Simulation summary

At the AM05 level, Ba₂SnTe₃ (C2/c) (-0.75% biaxial strain in the (001) plane) shows a theoretical electronic band gap of 1.83 eV.
According to HSE06, MgZnLa₂Ge₂ (Immm) (on the lattice of MgZnLa2Sn2) has a theoretical electronic band gap of 0.00 eV.
According to TM, Ti5NbC2As2 (Amm2) has a theoretical electronic band gap of 0.00 eV.
At the LDA level, Cu₃AuZn (C2/c) shows a theoretical electronic band gap of 0.00 eV.
Measurements on unstrained CuAlS2 (I-42d) find a band gap of 3.5 eV (optical absorption and thermoreflectance). According to PBEsol+D3(BJ), chalcopyrite CuAlS₂ (+2% biaxial strain in the (110) plane, other dimensions held) has a theoretical electronic band gap of 1.43 eV.
According to HSE06+D3, Sn₄HfS₄Se₆ (P3m1) has a theoretical electronic band gap of 1.42 eV.
At the HISS level, C₁₄H₁₂F₁₂I₂N₂ (P-1) shows a theoretical electronic band gap of 5.73 eV.
At the mBJ level, CaMg5As4 (P-3m1) shows a theoretical electronic band gap of 1.60 eV.
At the HSE06 level, Cs₂NpI₆ (Fm-3m) shows a theoretical electronic band gap of 2.26 eV.
According to HSE06, In₇Te₁₀ (R32) (+1.5% biaxial strain in the (0001) plane) has a theoretical electronic band gap of 1.73 eV.
According to rMS-RPBEl, MnSnSb₂O₈ (Cmmm) (remark: not the ground state) has a theoretical electronic band gap of 0.00 eV.
At the HSE06 level, ZrPd2CoSi4 (Pm) shows a theoretical electronic band gap of 0.00 eV.
In the lab, unstrained BaTiSe3 (P31c) shows a band gap of 0.2 eV (lowest absorption edge in polarised infrared transmission). According to GW (G0W0@PBEsol), BaTiSe₃ (P3m1) (+3% shear strain between [0001] and [11-20]) has a theoretical electronic band gap of 1.13 eV.
According to r2SCAN, V₃Nb₃Ge₂Si (P-62m) (at 5 GPa) has a theoretical electronic band gap of 0.00 eV.
Experimentally, unstrained Cu3SbS4 (famatinite, I-42m) has a band gap of 0.74 eV (298 K). At the HSE06 level, famatinite Cu₃SbS₄ (I-42m) (+0.5% uniaxial strain along [001]) (remark: doubtful) shows a theoretical electronic band gap of 0.47 eV.
According to DSH, C6H15N3O7 (P21) has a theoretical electronic band gap of 8.76 eV.
Experimentally, Xe (solid, Fm-3m) at ambient pressure has a band gap of 9.28 eV (exciton absorption spectrum). At the LDA level, Xe (Fm-3m) (at 8 GPa) shows a theoretical electronic band gap of 5.48 eV.
At the HSE06 level, MgGeAs₂ (I-42d) (+2.4% biaxial strain in the (100) plane) shows a theoretical electronic band gap of 1.39 eV.
At the GW (G0W0@r²SCAN) level, In₂GaAl₂P₅ (I-4m2) shows a theoretical electronic band gap of 2.29 eV.
At the HSE06 level, ScIn₄ (P2₁/m) shows a theoretical electronic band gap of 0.00 eV.
According to PBEsol, NaRbLa2O4 (P-6m2) has a theoretical electronic band gap of 3.55 eV.
According to evGW0@r²SCAN, SO₂ (Aea2) (at 1 GPa) has a theoretical electronic band gap of 6.86 eV.
According to HISS, Au₈Ag (I4/mmm) (-0.5% uniaxial strain along [110]) has a theoretical electronic band gap of 0.00 eV.
At the LDA level, CdBe2HgTe4 (I-42m) (remark: doubtful: the result may owe much to the strain of another method's geometry) shows a theoretical electronic band gap of 0.93 eV.